Simulation summary

Formula & Symmetry & System & Functional & Remark & Result & experimental value \\
\hline
In2YLaO6 & P3m1, #156 & - & DFT-PBEsol & - & hole mass (harmonic mean over directions) 4.825 m_e & - \\
ordered Cs3Cd0.5Zn0.5Br5 & I-42m, #121 & (001) in-plane biaxial strain of +2% & PET-OMAD-S (machine-learned potential) & - & energy relative to the unstrained cell 1.195 meV/atom; mean in-plane stress, positive in tension 0.237 GPa & - \\
PdFe2CoNi8 & P4/mmm & - & DFT-PBE & - & density 9.019 g/cm³; mean distance to the nearest neighbour 2.492 Å; lattice constant a 3.583 Å; lattice constant c 10.71 Å; mean distance from the Pd site to its 12 nearest neighbours 2.572 Å & - \\
Nb5S8 & - & two-dimensional crystal & DFT (r2SCAN) & doubtful & density of states within about 0.2 eV of the Fermi level 0.324 states/eV per atom & - \\
AlGa5P4As2 & Cm, #8 & - & PBE+D3(BJ) & - & calculated smallest direct gap 1.363 eV & - \\
Ga & - & sheet & DFT-PBEsol & - & mean distance to the nearest neighbour 2.624 Å; height between the outermost atoms 2.624 Å; lattice constant a 2.765 Å; lattice constant b 4.684 Å; mean distance from the Ga site to its 3 nearest neighbours 2.688 Å & - \\
TiSnSe4 & Pmn21 & - & DFT (r2SCAN) & doubtful: it includes the strain energy of another functional's geometry & energy relative to the P3m1 order with 0% unlike pairs 38.91 meV/atom & - \\
IrRuSi4 & P4/mmm, #123 & (110) in-plane biaxial strain of +1% & DFT-PBE & - & calculated band gap 0.0 eV & - \\
Ga5InN6 & Cm, #8 & under uniaxial strain of +2% in the [001] direction & DFT-PBEsol & - & hole mass (harmonic mean over directions) 0.380 m_e; energy relative to the unstrained cell 4.448 meV/atom; uniaxial stress, positive in tension 6.098 GPa & - \\
ordered Hf0.25Zr0.75O2 & C2/m, #12 & under 4 GPa pressure & DFT (LDA) & - & mean electron mass 0.72 electron masses & - \\
InF3 & R-3c & - & PET-OMat-S+D3(BJ) (machine-learned potential) & - & volume 15 Å³ per atom & volume 15.19 Å³/atom (diffraction) \\
body-centered cubic Mo & - & - & DFT-PBE & - & density of states within about 0.2 eV of the Fermi level 0.629 states/eV per atom; mean Fermi velocity 7.726 10⁵ m/s; shear modulus (Hill average) 116.7 GPa; Young's modulus (Hill average) 304.4 GPa; elastic constant C11 458.7 GPa; elastic constant C12 159.5 GPa & shear modulus 125.6 GPa (bcc, polycrystal, 298 K), Young's modulus 330 GPa (annealed), C11 460 GPa (bcc), C12 172 GPa (bcc, single crystal, 300 K, adiabatic) \\
ordered TiS0.25Se1.25Te0.5 & Pm, #6 & - & PBE+D3(BJ) & - & density of states within about 0.4 eV of the Fermi level 0.594 states/eV per atom & - \\
NiAs-type CrSb & - & under 5 GPa pressure & DFT-PBEsol & - & change in volume -4.616 % & - \\
tetragonal TiBaO3 & - & (001) in-plane biaxial strain of -1.5% & DFT-PBEsol & doubtful & lattice constant c 4.124 Å; strain normal to the (001) plane 2.160 % & unstrained TiBaO3 (tetragonal, P4mm): a = 3.992, c = 4.036 Å (bulk) \\
HfMoC2 & P4/mmm & - & PET-MAD-S 1.6 (machine-learned potential) & - & bulk modulus 267 GPa & - \\